Computed values

compound  symmetry  system  functional  remark  result  observed
InPt₂Pr₂  -  thin (100)-oriented layer, approximately 8 Å thick, with La on the outermost Pr sites  DFT-PBEsol  -  work function 2.79 eV  -
tetragonal Mg₂ZnNb₃  P4/mmm  -  PET-OMat-S (machine-learned potential)  -  volume per atom 18.1 Å³/atom  -
Ca2RhF8  C2/m  (001) surface, 4.2 Å film  HSE12s  -  largest on-site spin moment 0.710 Bohr magnetons  -
monoclinic GeSSe  P2₁/c  -  r2SCAN+D3(BJ)  -  E_form -0.38 eV per atom  -
orthorhombic SrAs  Immm  -  DFT (r2SCAN)  -  a-axis lattice constant 4.655 Å; b-axis length 6.803 Å; c lattice constant 8.279 Å  -
tetragonal Al₅CuTa₂  P4/mmm  -  DFT (r2SCAN)  -  a-axis lattice constant 3.805 Å; c lattice constant 8.545 Å  -
tetragonal Al₂Zr₂Sc₄SiC  I4/mmm  -  PET-OMAD-S (machine-learned potential)  -  transverse wave speed c_T in a polycrystalline solid 3.754 km/s; Θ_D (elastic) 453.8 K  -
tetragonal Ir₂LaMg₄ (100) surface  P4₂/mnm  thickness t = 4.2 Å  DFT (r2SCAN)  -  work function 3.54 eV  -
tetragonal FeMnTa₂ (110) surface  P4/mmm  thickness t = 6.4 Å  DFT (r2SCAN)  -  specific surface energy 2.79 J m-2  -
cubic PdPtMgGe  F4̄3m  neutral missing platinum atom, 32-atom supercell, referenced to the pure elements  DFT (r2SCAN)  doubtful  formation energy 0.79 eV  -
MnGaGe  P4/nmm  -  PBEsol+SOC  -  electronic DOS in a window of about ±0.4 eV centered on the Fermi energy 0.586 states/eV per atom; largest orbital moment magnitude on any atom 0.026 Bohr magnetons  -
monoclinic AlNaSe₂  C2/m  -  DFT (r2SCAN)  -  volume per atom 31.0 Å³/atom  AlNaSe2 (C2/c): volume 24.88 Å³/atom (diffraction)
Ti3GaO6  R3  -  DFT-PBEsol  -  alloy formation enthalpy from the R3̄c parent compounds Ga₂O₃ and Ti₂O₃ 79.41 meV/atom  -
monoclinic Zn₅Cu₄Ba₂  C2/m  -  PET-OMat-S (machine-learned potential)  -  K_0 44 GPa  -
orthorhombic potassium calcium chloride (KCaCl₃)  Cmcm  -  B3PW91  -  calculated maximum bandgap in the neighbourhood of the Fermi energy 7.050 eV; calculated highest occupied to lowest unoccupied eigenvalue gap 7.050 eV  -
tetragonal ZnPt₂TiLa (100) surface  I4̄m2  thickness t = 8.1 Å  PBEsol+DMFT  -  calculated band gap 0.00 eV  -
monoclinic ordered In₀.₆Al₀.₄As  C2/m  neutral missing aluminum atom, supercell of 30 atoms  DFT (LDA)  -  electronic DOS in a window of about ±0.4 eV centered on the Fermi energy 0.511 states/eV per atom  -
trigonal Zn₃Cd₃S₄Te₂  P3m1  chlorine on the tellurium site (site 2 of 2), substituted fraction x = 1/8  DFT (r2SCAN)  -  substitution energy E_sub 0.38 eV  -
Ta2Nb4CN5  P-6m2  P substituting for N (site 1 of 3), 1 in 20  HSEsol  -  electronic DOS in a window of about ±0.4 eV centered on the Fermi energy 0.221 states/eV per atom  -
tetragonal CdSr₂Ge₂OS₆  P4̄2₁m  -  SevenNet-0 (machine-learned potential)  -  E_form -1.24 eV per atom  -
NbW5Mo4  P4/mmm  (110) surface, 8.9 Å film  DFT (r2SCAN)  doubtful  electronic DOS in a window of about ±0.2 eV centered on the Fermi energy 0.706 states/eV per atom  -
monoclinic CaSrSCl₂  P2/m  -  DD-PBE0  -  calculated band gap 5.90 eV  -
orthorhombic Al₃PAsSb (110) surface  C222₁  thickness t = 11.0 Å  DFT (r2SCAN)  -  mean nearest-neighbor separation 2.451 Å; extent of the slab's atomic coordinates along the surface normal 10.28 Å; minimum nearest-neighbour distance 2.342 Å  -
tetragonal NiCoCaSi₂  I4̄m2  -  DFT-PBEsol  -  E_form -0.67 eV per atom  -
trigonal Bi₂Sb₄S₂Te₇  P3m1  chlorine on the tellurium site (site 5 of 7), substituted fraction x = 1/21  r2SCAN+D3(BJ)  doubtful: the cells may differ in a second way, such as a distortion that only some of them made, so their differences needn't come from the stated change  a-axis lattice constant 4.256 Å; c lattice constant 30.17 Å; average bond length at the dopant site (6 nearest neighbors) 3.209 Å; per-atom volume change ΔV/V_0 0.463 %  -
TiGaAl  I41/amd  neutral Al vacancy, 24-atom cell  r2SCAN+D3(BJ)  -  electronic DOS in a window of about ±0.4 eV centered on the Fermi energy 0.457 states/eV per atom  -
tetragonal Ti₃Sb (101) surface  I4/mcm  thickness t = 9.3 Å  MS-PBEl  -  electronic DOS in a window of about ±0.2 eV centered on the Fermi energy 1.005 states/eV per atom  -
MoMn2Al  -  (110) film, about 8 Å thick, with In for the outermost Al  DFT (r2SCAN)  doubtful  electronic DOS in a window of about ±0.2 eV centered on the Fermi energy 0.936 states/eV per atom; electron spin polarization in an energy window around E_F 20.92 %; largest on-site spin moment 2.835 Bohr magnetons  -
ordered W₀.₅Mo₀.₅  -  thin (100)-oriented layer, approximately 8 Å thick, with Ta on the outermost Mo sites  rev-vdW-DF2  -  electronic DOS in a window of about ±0.2 eV centered on the Fermi energy 0.871 states/eV per atom  -
orthorhombic In₄NiPd  Fmmm  neutral indium interstitial, 24-atom supercell, referenced to the pure elements  DFT (r2SCAN)  -  formation energy 1.52 eV  -
Fe5Ga  C2/m  -  hybrid DFT (HSE06)  doubtful: it includes the strain energy of another functional's geometry  E_form -0.08 eV per atom  -
cubic Cu₃Ir₄O₁₂  Im3̄  -  DFT (r2SCAN)  -  electronic DOS in a window of about ±0.4 eV centered on the Fermi energy 0.736 states/eV per atom  -